Computed values

HfTi₂TaSi₈ [Pm], neutral silicon-site vacancy (site 2 of 8), 24-site supercell, all Δμ = 0 relative to the elemental phases | PBEsol | E_form 0.59 eV
TiCoCuAl [Pmm2] | EAM (force field) (remark: doubtful: it relaxed to a cell whose proportions differ from the given one's by over 8%) | cell volume per atom 14.3 Å3/atom
Al₇Mo [Pm-3], neutral hydrogen interstitial defect, 32-atom supercell | optB86b-vdW | average DOS within approximately ±0.4 eV of the Fermi level 0.270 states/eV per atom
CsCl-type LiHg [Pm-3m], silver at the mercury position, on 1 of 16 sublattice sites | r2SCAN | average DOS within approximately ±0.4 eV of the Fermi level 0.295 states/eV per atom
TiPtSe₂Te₂ [Pm], isolated sheet, 1-layer | LDA (remark: doubtful) | work function Φ 5.11 eV
SnSi3 [Fmm2] | MACE-MPA-0 (machine-learned potential) | isotropic shear modulus μ (Hill approximation) 20.12 GPa | VRH-averaged elastic modulus E 54.19 GPa | alloy formation energy referenced to the I4/mmm phases of silicon and tin 97.25 meV/atom
SnSi₂Ge₃ [Imm2], (010) facet, H-capped slab of thickness 6.1 Å | PBE | electron affinity (EA) 3.35 eV
chalcopyrite CuGaTe2 [I-42d], (110) surface, 6.5 Å film | PBE | surface energy per unit area 0.29 J/m2
zhangpeishanite (BaFCl), (100) facet, 10.9 Å slab | PBE0@PBE | electron affinity (EA) 0.65 eV
boron nitride [P-6m2] | PET-MAD-S 1.6 (machine-learned potential) (remark: doubtful: it includes the strain energy of another functional's geometry) | formation energy per atom -1.41 eV per atom [measured: BN (phase not stated): formation enthalpy -252 kJ/mol (298 K)]
InBP₂ [R3m] | PW91 | average DOS within approximately ±0.4 eV of the Fermi level 0.099 states/eV per atom
TiSn2S6 [C2/m], sheet, 1 layer | r2SCAN+rVV10 | electron affinity (EA) 5.83 eV
HfSnS₄ [Imma], aluminum at the tin position, on 1 of 4 sublattice sites | PBEsol | lattice parameter a 7.134 Å | length of lattice vector b 7.187 Å | c lattice constant 10.35 Å | doped-site bond distance d_avg, averaged over the 6 nearest neighbours 2.447 Å | atomic volume change ΔΩ/Ω0 -2.996 %
Cu8O2SeS [F-43m] | PBEsol (remark: doubtful) | mean high-frequency relative permittivity 9.025 | n∞ (orientational average) 3.004
Cd₂HgS₂Se [P3m1], (11-20) facet, 4.3 Å slab | PET-OMat-S (machine-learned potential) | surface energy per unit area 0.20 J/m2
L21 Co₂MnGa, (110) facet, 8.0 Å slab | PBEsol | average DOS within approximately ±0.2 eV of the Fermi level 0.993 states/eV per atom | degree of spin polarisation around EF 18.63 % | largest on-site spin moment 3.046 μB
Be₅O₄S [R3m], neutral oxygen-site vacancy (site 3 of 4), 40-site supercell, all Δμ = 0 relative to the elemental phases | MACE-MPA-0 (machine-learned potential) | E_form 8.08 eV
A15 triniobium aluminide | PBEsol | average DOS within approximately ±0.4 eV of the Fermi level 1.260 states/eV per atom
Ba₂ZrTiO₆ [P4/mmm] | SevenNet-0 (machine-learned potential) | cell volume per atom 14.3 Å3/atom
Zr₂N [P4₂/mnm] | PBEsol | cell volume per atom 15.7 Å3/atom
rocksalt aluminum arsenide [Fm-3m], (001) facet, 5.2 Å slab | PBEsol+SOC | average DOS within approximately ±0.2 eV of the Fermi level 0.468 states/eV per atom
B2 cesium iodide, neutral cesium-site vacancy, 32-atom cell, Cs-rich growth conditions | SevenNet-l3i5+D3(BJ) (machine-learned potential) | E_form 2.62 eV
W₂Se₃S [Cm] | HSE06@PBE | calculated electronic band gap 1.31 eV
In₃GaP₄ [Cm], (010) facet, 8.2 Å slab | r2SCAN+rVV10 | calculated smallest direct gap 1.735 eV [measured: In0.75Ga0.25P (P63mc): band gap 1.6 eV (nanostructure, 10 K, photoluminescence assigned to band-to-band emission)]
HfZrTiSe₆ [Cm], isolated sheet, 1-layer | LDA (remark: doubtful) | work function Φ 5.54 eV
ZrSn₃Se₈ [P-3m1], isolated sheet, 1-layer | HSE06 | IP 6.53 eV
WTiSi₂ [P-6m2] | PBE | θD from the mean sound velocity 432.9 K
Ga5As4Sb [Cm], (010) surface, 6.2 Å film | PET-MAD-S 1.6 (machine-learned potential) | surface energy per unit area 0.67 J/m2
MoSeTe [Pnma], isolated sheet, 1-layer | LDA | formation energy per atom -0.30 eV per atom
HfPtSi [Pnma], silver at the platinum position, on 1 of 8 sublattice sites | PBE | ΔE_sub 2.34 eV
PtPdGe₂ [Pmc2₁] | BLYP | average DOS within approximately ±0.2 eV of the Fermi level 0.244 states/eV per atom
CdAs [Pbca], (010) facet, 7.8 Å slab | PBEsol | mean NN distance 2.551 Å | film thickness t from the outermost nuclear positions 5.488 Å | minimum interatomic distance 2.477 Å